{"compound": "LiAgCuTe2", "space_group": "C2/m", "method": "SevenNet-0 (machine-learned potential)", "remark": "doubtful: it relaxed to a cell whose proportions differ from the given one's by over 8%", "volume [Å³ per atom]": 26.5}
{"compound": "CGe₄Si₄Zr", "space_group": "Cm, monoclinic", "method": "PET-MAD-S 1.6 (machine-learned potential)", "volume [Å³ per atom]": 19.7}
{"compound": "ordered SnSe₀.₂₅Te₀.₇₅", "space_group": "P4/mmm, tetragonal", "system": "ε_biax = -4.5% in the (001) plane", "method": "DFT (PBEsol)", "volume [Å³ per atom]": 27.4}
{"compound": "ordered Ga₀.₅Al₀.₅N", "space_group": "R3m, rhombohedral", "system": "25% unlike-species pairs, R3m ordering", "method": "DFT (PBEsol)", "volume [Å³ per atom]": 10.9}
{"compound": "BiSbTe₃", "space_group": "Cm, monoclinic", "system": "under 1 GPa", "method": "PBE+D3(BJ)", "volume [Å³ per atom]": 30.8}
{"compound": "TaNi3Cu3Ga", "space_group": "Pmmm", "method": "DFT (PBE)", "volume [Å³ per atom]": 12.6}
{"compound": "AsGa₂InN₂", "space_group": "P3m1, trigonal", "system": "under 6 GPa", "method": "DFT (PBEsol)", "volume [Å³ per atom]": 14.7}
{"compound": "As₂Ga₃P", "space_group": "Cm, monoclinic", "system": "chemically ordered, Imm2", "method": "DFT (PBEsol)", "volume [Å³ per atom]": 21.8}
{"compound": "face-centered cubic metallic lithium", "system": "ε_biax = +2% in the (111) plane", "method": "DFT (PBE)", "volume [Å³ per atom]": 21.5, "measured": "unstrained Li (Fm-3m): volume 21.35 Å³/atom (diffraction)"}
{"compound": "tetragonal pentamolybdenum trisilicide", "system": "ε_biax = +1.5% in the (110) plane", "method": "DFT (PBEsol)", "volume [Å³ per atom]": 14.3, "measured": "unstrained Mo5Si3 (I4/mcm): volume 14.17 Å³/atom (diffraction)"}
{"compound": "InN₆Sc₂Y₃", "space_group": "P3m1, trigonal", "system": "ε_biax = -0.5% in the (0001) plane", "method": "PET-MAD-S 1.6 (machine-learned potential)", "volume [Å³ per atom]": 13.1}
{"compound": "Al₂BInP₄", "space_group": "P3m1, trigonal", "method": "DFT (PBEsol)", "volume [Å³ per atom]": 19.4}
{"compound": "ordered GaP₀.₅Sb₀.₅", "space_group": "P4̄m2, tetragonal", "system": "ε_biax = +3% in the (001) plane", "method": "PET-OMAD-S (machine-learned potential)", "volume [Å³ per atom]": 24.7}
{"compound": "rock-salt indium(III) antimonide", "space_group": "Fm3̄m, cubic", "system": "[111] axis strained uniaxially by -1%", "method": "PET-MAD-S 1.6 (machine-learned potential)", "volume [Å³ per atom]": 28.0, "measured": "unstrained InSb (F-43m): volume 34.12 Å³/atom (diffraction)"}
{"compound": "Cu₅FeSe₆", "space_group": "P3m1, trigonal", "system": "ε_biax = -3% in the (0001) plane", "method": "DFT (PBEsol)", "volume [Å³ per atom]": 18.2}
{"compound": "yttrium platinum antimonide", "space_group": "F4̄3m, cubic", "system": "ε_biax = +2% in the (001) plane", "method": "DFT (PBE)", "volume [Å³ per atom]": 24.7, "measured": "unstrained YPtSb (F-43m): volume 23.05 Å³/atom (diffraction)"}